Calculated properties

Bi$_2$Te$_2$SeS [P$\bar{1}$] was studied in DFT-r2SCAN, where its Hill-averaged shear modulus G$_H$ equals 10.34 GPa, its VRH Young's modulus equals 27.27 GPa, its ν$_{VRH}$ equals 0.318, its polycrystalline longitudinal sound velocity equals 2.395 km s⁻¹ and its shear sound speed (polycrystalline) equals 1.237 km s⁻¹.

NbZn2 [I4/mmm] was studied in rev-vdW-DF2, where its lowest zone-center optical phonon frequency (negative if imaginary) equals 148.8 1/cm.

TaKN$_2$ [I$\bar{4}$2d] was studied in DFT-r2SCAN (remark: doubtful), where its effective mass of electrons equals 0.63 m_0.

Within DFT (LDA), BiTaK$_2$O$_6$ [Fm$\bar{3}$m] (remark: doubtful: it includes the strain energy of another functional's geometry) is found to have a formation energy from the elements of -2.23 eV atom⁻¹.

Zn$_6$S$_3$Se$_2$Te [P3m1] was studied in TASK, where its effective mass of electrons equals 0.22 m_0.

WTaSi$_2$As$_2$ [P4mm] was studied in DFT-HSE06, where its V/N equals 15.5 Å³ per atom.

Within DFT-PBEsol, Ca$_2$SrBaO$_2$Te$_2$ [P3m1] is found to have a V/N of 28.5 Å³ per atom.

IrHfLiGe [F$\bar{4}$3m] (using the LiHfIrSn cell parameters) was studied in DFT-HSE06, where its calculated lowest direct bandgap equals 1.390 eV.

Within DFT-r2SCAN, TeSe$_3$O$_{12}$ [P2] (+3% shear, axes [001] and [010]) (remark: without LO-TO splitting) is found to have a maximum zone-center phonon frequency (no LO-TO splitting) of 780 1/cm.

Experiment gives UNBr (P4/nmm) a volume of 20.61 Å³/atom (diffraction). Within DFT-r2SCAN, UNBr [P4/nmm] is found to have a V/N of 21.9 Å³ per atom.

Ru2Co3Ag [P4/mmm] was studied in r²SCAN-L (remark: doubtful), where its formation energy from the elements equals 0.30 eV atom⁻¹.

Within PET-MAD-S 1.6 (machine-learned potential), Na$_6$AsPS$_8$ [Pm] is found to have a Hill-averaged shear modulus G$_H$ of 5.09 GPa, a VRH Young's modulus of 14.34 GPa, a maximum zone-centre phonon frequency ω$_{max}$ of the modelled cell of 537.8 1/cm, a formation energy referenced to the Pmn21 phases of Na$_3$AsS$_4$ and Na$_3$PS$_4$ of -0.062 meV per atom, a ν$_{VRH}$ of 0.409 and a polycrystalline longitudinal sound velocity of 4.089 km s⁻¹.

Within SCAN, WVO$_5$ [Amm2] is found to have a total magnetic moment per atom of 0.13 μ_B/atom.

BiCs$_4$Sb$_3$N$_4$ [Cm] was studied in PET-OMAD-S (machine-learned potential), where its Hill-averaged shear modulus G$_H$ equals 3.54 GPa, its VRH Young's modulus equals 8.91 GPa, its maximum zone-centre phonon frequency ω$_{max}$ of the modelled cell equals 2092 1/cm, its formation energy referenced to the C2/m phases of CsBiN and CsSbN equals 0.324 meV per atom, its ν$_{VRH}$ equals 0.260 and its polycrystalline longitudinal sound velocity equals 1.598 km s⁻¹.

Within DFT (LDA), Tl$_2$Zn [I4/mcm] is found to have a DOS within ~0.2 eV of E$_F$ of 0.415 states/eV per atom.

In experiments on unstrained Al2FeMn (alloy, Pm-3m), the saturation moment per atom is 0.44 μB (2 K, SQUID). Al$_2$FeMn [P4/mmm] (biaxially strained by +2% in the (100) plane, cell otherwise fixed) was studied in DFT-PBEsol, where its total magnetic moment per atom equals 0.63 μ_B/atom.

Mn$_2$YSiP [I4mm] was studied in TM, where its DOS within ~0.2 eV of E$_F$ equals 0.375 states/eV per atom, its spin polarisation in the vicinity of the Fermi level equals 1.16 % and its largest atomic spin magnetic moment equals 1.939 Bohr magnetons.

Sn$_2$GeSTe$_2$ [P3m1] was studied in HSEsol, where its calculated E$_{gap}$ equals 0.51 eV.

Sn$_2$Cd$_2$AsSb$_3$ [C2] (uniaxial strain ε = +1.5% along [100]) was studied in DFT-HSE06 (remark: doubtful: the k-points may have missed a band edge, or a crossing of bands), where its calculated lowest direct bandgap equals 0.157 eV.

Within DFT-PBEsol, α-sodium borohydride [F$\bar{4}$3m] is found to have a calculated E$_{gap}$ of 6.28 eV.

Within PET-OMat-S (machine-learned potential), Ga$_2$In$_3$As$_5$ [R3m] is found to have a formation energy from the elements of -0.25 eV atom⁻¹.

Within DFT-r2SCAN, AlNaPoTe [Ima2] is found to have an effective mass of electrons of 0.29 m_0.

HfVSn [I4/mmm] was studied in rev-vdW-DF2, where its formation energy from the elements equals -0.08 eV atom⁻¹.

Cu2ZrP2 [P-3m1] was studied in DFT-HSE06, where its calculated E$_{gap}$ equals 0.00 eV.

PdCu2Al [F-43m] was studied in DFT-PBEsol, where its formation energy from the elements equals -0.39 eV atom⁻¹.

Within DFT-HSE06, RhPdTi$_2$La [I4mm] is found to have a DOS within ~0.2 eV of E$_F$ of 0.677 states/eV per atom, a Hill-averaged shear modulus G$_H$ of 34.27 GPa, a VRH Young's modulus of 93.27 GPa, a stiffness matrix element C11 of 184.4 GPa, a stiffness matrix element C12 of 83.44 GPa and a stiffness matrix element C13 of 84.57 GPa.

Within DFT (LDA), HgCd$_4$Te$_5$ [I$\bar{4}$] (remark: doubtful: it includes the strain energy of another functional's geometry) is found to have a formation energy from the elements of -0.30 eV atom⁻¹.

Within DFT-r2SCAN, Zn$_4$PbS$_3$Se$_2$ [C2/m] is found to have a calculated E$_{gap}$ of 0.31 eV.

Within DFT-PBEsol, AlZr$_2$Mg [I4/mmm] is found to have a directionally averaged resistivity–mean free path product of 10.70 10⁻¹⁶ Ω m², a ρλ figure of merit for basal-plane transport of 8.763 10⁻¹⁶ Ω m², a ρλ along the c-axis of 19.18 10⁻¹⁶ Ω m², a ν$_{VRH}$ of 0.311, a polycrystalline longitudinal sound velocity of 5.369 km s⁻¹ and a shear sound speed (polycrystalline) of 2.810 km s⁻¹.

Ca3Nb2O8 [C2/m] was studied in DFT-HSE06, where its maximum zone-centre phonon frequency ω$_{max}$ of the modelled cell equals 908.5 1/cm.

Within PET-OMat-S (machine-learned potential), Nb2Co3Rh3 [Fmmm] is found to have a shear sound speed (polycrystalline) of 3.558 km s⁻¹ and a Debye temperature derived from elastic moduli of 492.9 K.

monoclinic ordered PbSnSe₀.₅S₀.₅Te [No. 6] was studied in DFT (LDA), where its V/N equals 28.1 Å³ per atom.